Simulation summary

When Pb at the In position in rhombohedral InBiO₂ (R3̄m) (1/7 substitution) is calculated with r2SCAN (remark: doubtful), the substitutional energy is 1.80 eV.
We ran r2SCAN on the (100) surface of Nb4SiBi2 (I4/mcm) (10.5 Å film) and found that its DOS near E_F (about ±0.2 eV) is 0.725 states/eV per atom.
We ran HISS+SOC on the cubic Fr₂ScAgCl₆ (110) surface (Fm3̄m) (11.0 Å thick film) and found that its calculated minimum direct band gap is 5.260 eV.
We ran HISS on the (110) surface of Zr2MnRh (P4/mmm) (11.3 Å film) (remark: doubtful: the run may have ended in a false, metastable or unconverged electronic or spin state) and found that its DOS near E_F (about ±0.2 eV) is 0.300 states/eV per atom, its spin polarisation of the electronic states near the Fermi level is -12.07 % and its largest atomic spin magnetic moment is 4.104 μB.
When a neutral Si monovacancy (next to 1 Ge, 2 Si and 1 Sn) in orthorhombic Si₄GeSn₃ (Cmm2) (32-site supercell, all Δμ = 0 relative to the elemental phases) is calculated with PBEsol, the defect formation energy is 1.09 eV.
We ran r2SCAN on a neutral vanadium monovacancy (next to 6 N) in tetragonal Ti₃V₂CN₄ (I4mm) (50-atom supercell) and found that its mean radial displacement of the defect's first coordination shell (positive outward) is 0.056 Å and its largest displacement of a host atom is 0.150 Å.
When Lu at the Nb position in monoclinic lanthanum orthoniobate (1/4 substitution) is calculated with r²SCAN+rVV10, the net spin magnetisation per cell is 2 μB and the largest atomic spin magnetic moment is 0.680 μB.
When a neutral Hf monovacancy (11-fold site) in orthorhombic Hf₅Sb₃ (Fmmm) (32-atom supercell, Hf-rich conditions) is calculated with r²SCAN+SOC (remark: doubtful: it includes the strain energy of another functional's geometry), the defect formation energy is 2.12 eV.
We ran MACE-MPA-0 (machine-learned potential) on a neutral O vacancy (3-fold site) in CaIn2TiO6 (R3) (40-atom cell, from the pure elements) and found that its defect formation energy is 4.47 eV.
We ran PBEsol on a neutral Zn-on-Cu antisite defect (site 2 of 3) in orthorhombic Cu₅Zn₆ (Immm) (33-atom supercell, Cu-rich conditions) and found that its defect formation energy is 0.35 eV.
When Ag substituting for Pt in Pt2In3 (P-3m1) (5.56% Ag) is calculated with LDA, the DOS near E_F (about ±0.4 eV) is 0.258 states/eV per atom.
We ran HSE06 on the neutral Pb self-interstitial in trigonal SrPbTeO₆ (P312) (27-site supercell, all Δμ = 0 relative to the elemental phases) (remark: doubtful: it includes the strain energy of another functional's geometry) and found that its defect formation energy is 0.86 eV.
We ran MACE-MPA-0+D3(BJ) (machine-learned potential) on a nanosheet of trigonal discandium trisulfide (P3̄m1) (layer count 1) and found that its cleaving energy is 0.33 J m-2.
When a neutral Pd monovacancy in tetragonal Mg₂Pd (I4₁/amd) (48-atom supercell) is calculated with r²SCAN+SOC, the DOS near E_F (about ±0.4 eV) is 0.379 states/eV per atom.
When YSc2N3 (P4/nmm) is calculated with vdW-DF-cx (remark: doubtful: it includes the strain energy of another functional's geometry), the formation energy per atom is -2.03 eV atom⁻¹.
We ran LDA on orthorhombic HfZr₃SiC₂ (Cmcm) and found that its DOS near E_F (about ±0.4 eV) is 0.481 states/eV per atom.
When Sn at the In position in cubic ScIr₂In (Fm3̄m) (1/8 substitution) is calculated with r²SCAN+SOC, the DOS near E_F (about ±0.4 eV) is 0.430 states/eV per atom.
When the trigonal Hf₂CN₄ (101̄1) surface (P3̄m1) (14.2 Å thick film) is calculated with HSE06, the mean nearest-neighbor separation is 1.709 Å, the film thickness (nucleus to nucleus) is 12.96 Å and the shortest interatomic contact is 1.219 Å.
When Ba2LiAgHfS5 (P-1) is calculated with optB88-vdW, the direction-averaged hole mass m_h (harmonic mean) is 0.740 m₀.
We ran AM05 on orthorhombic Zr₃CoRh₂Cu₃Si₆ (F222) and found that its calculated band gap E_g is 0.00 eV.
We ran DD-RSH-CAM on rhombohedral CsRb₂Ag₃BiSb (R3m) and found that its calculated band gap E_g is 1.89 eV.
We ran PBEsol on the tetragonal SrZrPt₂ (110) surface (P4/mmm) (9.6 Å thick film) and found that its surface energy is 0.98 J m-2.
When the tetragonal V₅Cr₄Ni (110) surface (P4/mmm) (6.1 Å thick film) is calculated with PBEsol, the E_vac − E_F is 4.90 eV.
When the (100) surface of Pt7AlGe2 (I4/mmm) (4.0 Å film) is calculated with r²SCAN+D3(BJ)-ATM, the DOS near E_F (about ±0.2 eV) is 0.545 states/eV per atom.
When S at the Cl position (12-fold site) in hexagonal Ba₂SrCl₆ (P6̄2m) (x_S = 8.33%) is calculated with SCAN, the calculated widest band gap in the vicinity of the Fermi level is 2.716 eV and the calculated energy gap between occupied and unoccupied states is 1.104 eV.
When the trigonal NbW₂AlN₄ (112̄0) surface (P3m1) (6.0 Å thick film) is calculated with r2SCAN, the mean nearest-neighbor separation is 1.928 Å, the film thickness (nucleus to nucleus) is 5.255 Å and the shortest interatomic contact is 1.811 Å.
We ran Stillinger-Weber (force field) on monoclinic HgZn₄Se₂S₂Te (Pm) and found that its G_VRH is 27.47 GPa, its Hill-averaged Young's modulus is 74.19 GPa, its maximum phonon frequency at Γ (simulation cell) is 429.0 cm-1, its ΔE_mix vs. R3m HgZn₄Se₄Te and R3m HgZn₄S₄Te is 5.938 meV per atom, its Voigt-Reuss-Hill Poisson ratio ν_VRH is 0.351 and its polycrystalline P-wave velocity is 4.574 km s⁻¹.
When rhombohedral MgGa₂HfO₆ (R3) is calculated with r2SCAN, the volume per atom is 10.5 Å^3/atom.
When Ta2Nb7 (C2/m) is calculated with PET-OMAD-S (machine-learned potential), the formation energy per atom is 0.00 eV atom⁻¹.
We ran r2SCAN on the (110) surface of CrMn2Si (Fm-3m) (9.8 Å film) (remark: doubtful) and found that its E_vac − E_F is 4.87 eV.
When a neutral S interstitial in Li2SnS3 (C2/c) (24-atom cell) is calculated with BLYP, the calculated widest band gap in the vicinity of the Fermi level is 1.085 eV and the calculated energy gap between occupied and unoccupied states is 1.085 eV. As measured, undoped Li2SnS3 (C2/c) has a band gap of 2.38 eV.
We ran SOGGA11 on Ca at the Sr position (3-fold site) in tetragonal Sr₅Pt₂Sn (I4/mcm) (x_Ca = 5%) and found that its DOS near E_F (about ±0.4 eV) is 0.561 states/eV per atom.